How well do first-principles methods describe KAuC2 (P4/mmm)?

Highest zone-center phonon (calculated without LO-TO splitting): calculated: PBEsol 1990 cm⁻¹ | measured: 1997 cm⁻¹ (powder, Raman)